First-principles data

## 3C-elemental silver
PBE results
cell volume per atom: 18 Å³ per atom
measured: volume 16.87 Å³/atom (diffraction)

## CuRhCo6Ta4 in Cm
SevenNet-l3i5 (machine-learned potential) results
cell volume per atom: 13 Å³ per atom

## SrKCO3F in P-6m2, uniaxial strain ∥ [0001]: +1.5%
r2SCAN results
cell volume per atom: 16 Å³ per atom
measured: unstrained SrKCO3F (P-6m2): volume 16.07 Å³/atom (293 K, diffraction)

## GaAlSb2 in P-4m2
r2SCAN results
cell volume per atom: 29 Å³ per atom

## α-cristobalite silicon dioxide, uniaxial strain ∥ [100]: +2.4%
non-SCC DFTB (tight binding) results
cell volume per atom: 14 Å³ per atom
measured: unstrained SiO2 (P41212): volume 14.35 Å³/atom (diffraction)

## In3P2As in P3m1, -1.5% biaxial strain parallel to (0001)
SevenNet-l3i5 (machine-learned potential) results
cell volume per atom: 27 Å³ per atom

## AlRu2Ta in P4/mmm, uniaxial strain ∥ [100]: +0.75%
PBE results
cell volume per atom: 15 Å³ per atom

## AlCrF5 in Immm
MACE-MPA-0 (machine-learned potential) results
cell volume per atom: 12 Å³ per atom

## cubic strontium hafnium oxide in Pm-3m
MACE-MPA-0 (machine-learned potential) results
cell volume per atom: 14 Å³ per atom

## hafnium titanate in I-4m2, uniaxial strain ∥ [001]: +2%
RPBE results
cell volume per atom: 13 Å³ per atom

## SnNiAg2 in Pmmn
SevenNet-0 (machine-learned potential) results
cell volume per atom: 17 Å³ per atom

## V2Se5 in Pbam, at 10 GPa
PBEsol results
cell volume per atom: 19 Å³ per atom

## rock-salt tin(II) selenide
PBE results
cell volume per atom: 28 Å³ per atom
measured: volume 27.27 Å³/atom (diffraction)

## In5AlN6 in Cm, +2.25% uniaxial strain along [100]
GFN1-xTB (tight binding) results
cell volume per atom: 17 Å³ per atom

## CuC5N3H4S in P21, at p = 4 GPa
PBE+D3 results
cell volume per atom: 10 Å³ per atom
measured: CuC5N3H4S (P21) at ambient pressure: volume 12.08 Å³/atom (293 K, diffraction)

## titanium orthosilicate in C2, uniaxial strain ∥ [001]: +3%
revPBE results
cell volume per atom: 19 Å³ per atom